L12 CrPt3 [Pm-3m] was studied in RPBE, where its length of lattice vector a equals 3.941 Å. In the lab, it shows a = 3.874 Å (quoted Cr-Cr distance along the cube edge).